DFT results

HSEsol gives α-MgH₂ (P4₂/mnm) a calculated minimum vertical band gap of 5.744 eV.
In the lab, unstrained K3Bi (P63/mmc) shows a volume of 45.17 Å³/atom (diffraction). SevenNet-l3i5+D3(BJ) (machine-learned potential) predicts that cubic K₃Bi (uniaxial strain ε = +2% along [110]) has a volume per atom of 39.1 Å³/atom.
DFT (PBE) gives orthorhombic Fe₂RhCo (Cmmm) a calculated energy band gap of 0.00 eV.
DFT (PBEsol) gives ZrTaTi6Si8 (Pmm2) (at 12 GPa) a volume per atom of 13.7 Å³/atom.
PBE+U predicts that orthorhombic Na₃Cr₂Co₂O₈ (Pmmn) has a magnetic moment of 0.00 μB/atom.
vdW-DF-cx predicts that La2PbHfO6 (R-3) (at 2 GPa) has an effective mass of electrons of 2.09 m0.
MACE-MPA-0 (machine-learned potential) gives orthorhombic HfZr₂Se₆ (Immm) a lowest optical-branch frequency at the BZ center (negative for an imaginary mode) of 33.23 cm⁻¹.
PET-OMAD-S (machine-learned potential) predicts that cubic Pt₂Hg₂O₇ (Fd3̄m) (uniaxial strain ε = -1% along [001]) has a volume per atom of 11.9 Å³/atom.
rSCAN gives Sn3Pb6Si (R3m) (remark: doubtful: it includes the strain energy of another functional's geometry) an E_f of 0.23 eV atom⁻¹.
WC predicts that rhombohedral HfSiC₂ (R3m) (+0.75% isotropic strain within the (0001) plane) has a calculated energy band gap of 1.22 eV.
DFT (PBEsol) gives In2Co3Ni3C2 (P-4m2) a density of 9.151 g cm⁻³, a mean nearest-neighbour distance of 2.056 Å, a lattice parameter along the a axis of 3.802 Å, a lattice constant c of 7.615 Å and an average distance from the In site to its 12 nearest neighbors of 2.690 Å.
MS2 predicts that orthorhombic SiGeO₄ (Cmmm) has a calculated energy band gap of 3.10 eV.
DFT (r2SCAN) predicts that orthorhombic In₂BSb₃ (Imm2) (uniaxial strain ε = +1.2% along [001]) has a volume per atom of 28.8 Å³/atom.
DFT (PBEsol) predicts that cubic perovskite TlCrF₃ has a magnetic moment of 0.80 μB/atom.
DFT (PBE) gives cubic Mg₄SnSiO₈ (F4̄3m) (+1.5% isotropic strain within the (001) plane) (remark: doubtful) a hole effective mass (harmonic mean over directions) of 3.292 m0.
PBE+D3(BJ) gives trigonal Zn₈S₅Se₃ (P3m1) a volume per atom of 20.7 Å³/atom.